DFT (PBE) run on corundum-type In2O3 [R-3c] finished: formation enthalpy = -1.56 eV/atom [measured: formation enthalpy = -925.92 kJ/mol, or -1.9193 eV/atom (α, 298 K)]
rev-vdW-DF2 run on AuBiF4 [Cmmm] finished: formation enthalpy = -1.60 eV/atom
DFT (PBE) run on Y4SbO4Cl [C2/m] finished: formation enthalpy = -2.93 eV/atom
SCAN run on TiSiCSn [R3m] (remark: doubtful: it includes the strain energy of another functional's geometry) finished: formation enthalpy = 0.25 eV/atom
SevenNet-0 (machine-learned potential) run on MnBi [P63/mmc] finished: formation enthalpy = 0.20 eV/atom [measured: formation enthalpy = -20.1 kJ/mol (NiAs type, 298 K)]
DFT (PBEsol) run on HfSi2C2Sn [Imm2] finished: formation enthalpy = -0.01 eV/atom
DFT (PBE) run on γ-TiCu (remark: doubtful: it includes the strain energy of another functional's geometry) finished: formation enthalpy = -0.13 eV/atom [measured: formation enthalpy = -19.2 kJ/mol (powder, high-temperature calorimetry)]
MACE-MPA-0 (machine-learned potential) run on Li4CTe6O [P-62m] finished: formation enthalpy = -0.31 eV/atom
DFT (PBEsol) run on SnZn3Hf4O12 [Im-3] finished: formation enthalpy = -2.67 eV/atom
PET-OMat-S (machine-learned potential) run on LiCuBi [F-43m] finished: formation enthalpy = -0.01 eV/atom
r2SCAN+rVV10 run on Cd2HgTe3 [C2221] (remark: doubtful: it includes the strain energy of another functional's geometry) finished: formation enthalpy = -0.38 eV/atom
PBE+D3(BJ) run on Zr3Se2S4 [P-1] finished: formation enthalpy = -1.55 eV/atom
SCAN run on GePb2C3 [C2/m] (remark: doubtful: it includes the strain energy of another functional's geometry) finished: formation enthalpy = 1.01 eV/atom
r2SCAN meta-GGA run on LaScAl2O6 [Imm2] finished: formation enthalpy = -3.57 eV/atom
DFT (PBEsol) run on TaW2CN2 [Amm2] (remark: doubtful: it includes the strain energy of another functional's geometry) finished: formation enthalpy = -0.80 eV/atom
r2SCAN+D3(BJ) run on As8Te9 [R-3m] (remark: doubtful: it includes the strain energy of another functional's geometry) finished: formation enthalpy = 0.03 eV/atom